HSE06 gives orthorhombic Ca2SnS4 (calcium tin sulfide) (Pnma) a calculated Eg^dir of 3.52 eV, a calculated E_gap with SO coupling of 3.50 eV, a calculated density of 2.87 g cm⁻³ and a formation energy with respect to competing phases of -17 meV atom⁻¹. Experiment gives it a density of 2.9256 g/cm³ (orthorhombic, calculated from X-ray cell). Experiment gives Ca2SnS4 (orthorhombic) a band gap of 2.32 eV. r2SCAN gives HgThV2O8 (I-4m2) a lattice thermal conductivity along the a axis at room temperature from the Boltzmann transport equation with r2SCAN of 1.68 W/(m·K), a κL along b at room temperature (r2SCAN, phonon BTE) of 1.68 W/(m·K), a lattice contribution to the c-axis thermal conductivity at room temperature from Boltzmann transport theory at the r2SCAN level of 1.76 W/(m·K), a MFP below which phonons contribute 50% of κ_lat at room temperature (r²SCAN, BTE) of 4.6 nm, an isotropic average of the lattice thermal conductivity tensor at room temperature without isotopic disorder (phonon Boltzmann equation, r2SCAN meta-GGA) of 1.71 W/(m·K) and a proportion of heat-carrying phonon scattering due to four-phonon interactions in an r2SCAN BTE calculation at room temperature of 22.0 %. r2SCAN+rVV10 gives rhombohedral PbGeO3 (lead metagermanate) (R-3) a volume per atom of 15 Å³/atom. Experiment gives PbGeO3 (P2/c) a volume of 15.95 Å³/atom (diffraction). r2SCAN gives a (301)-oriented surface of tetragonal FeCo8 intermetallic (I4/mmm) a WF of 5.1 eV. r2SCAN gives monoclinic Ag2Cd intermetallic (C2/c) (spin-orbit: if heavy) a phonon-limited resistivity at room temperature along the most conductive direction (r2SCAN, with any spin-orbit correction) of 3.61 micro-ohm cm, a ratio of worst-direction to best-direction resistivity in r2SCAN, after any SOC correction of 1.28, a phonon-limited resistivity at 77 K from the Ziman formula (r2SCAN, including any spin-orbit correction) of 0.88 micro-ohm cm, a temperature coefficient of the phonon-limited resistivity at room temperature (r2SCAN, with any spin-orbit correction) of 0.343 % per K, an electron mean free time in the Drude model at room temperature of 17.2 fs and a r2SCAN plasma frequency of 8.25 eV. r2SCAN's bands fitted to HSE06's (with spin-orbit coupling) predicts that pyrite-type CdSe2 has a HSE06+SOC band gap of the bands used of 1.47 eV. r2SCAN gives the (10-1) surface of NaAu4Ga2 (P21/c) a WF of 3.6 eV. r2SCAN predicts that a (211)-oriented surface of tetragonal Sn2MoO6 (tin molybdenum oxide) (P42/mnm) has a surface energy of 0.8 J/m^2. r2SCAN+rVV10 gives orthorhombic PbGa2O4 (lead gallium oxide) (Ama2) a volume per atom of 15 Å³/atom. Measurements on PbGa2O4 (Ama2) find a volume of 15.07 Å³/atom (diffraction). DD-RSH-CAM with spin-orbit coupling gives tetragonal PaCl4F (I4/m) an offset of the lowest direct gap above the band gap calculated with DD-RSH-CAM of 0.12 eV. r2SCAN+rVV10 predicts that half-Heusler ThNiSn has a shear modulus of elasticity of 54 GPa and a Young's modulus of 140 GPa. G0W0 with spin-orbit coupling gives orthorhombic Zn2TaN3 (zinc tantalum nitride) (Cmc21) a calculated bandgap of 3.6 eV. When Zn2TaN3 (alloy, P63mc) is measured, the band gap is 2.4 eV (film, UV-Vis absorption). G₀W₀@r2SCAN predicts that ScIn2Se4 (R-3m) has an excited-electron lifetime at 2 eV from one-shot GW of 1.5 fs, an inelastic mean free path of electrons at 2 eV from one-shot GW of 0.3 nm and an inelastic mean free path of electrons at 5 eV from one-shot GW of 0.6 nm. HSE06 predicts that tetragonal AgIn3As2Se2 (P-4m2) has a calculated bandgap of 0.5 eV. r2SCAN+rVV10 predicts that monoclinic Ba2Ag2Se3 (barium silver selenide) (C2/m) has a bulk modulus K of 47 GPa. Boltzmann equation in r2SCAN predicts that cubic La3Sb5O12 (I-43m) (temperature: 300, grain: 20) has a κl,avg (300 K, phonon BTE, r2SCAN) of 1.69 W/(m·K), a lowest principal lattice thermal conductivity at room temperature from the phonon Boltzmann equation with r2SCAN force constants of 1.69 W/(m·K), a highest-to-lowest directional ratio of lattice thermal conductivity κl at room temperature obtained by solving the BTE with r2SCAN force constants of 1.00, a mean phonon Γ/ω at room temperature (r2SCAN BTE) of 5.09 %, a r2SCAN BTE coherent share of κ_lat at room temperature of 29.57 % and a direction-averaged κL (r2SCAN, 300 K, 20 nm grains) of 0.892 W/(m·K).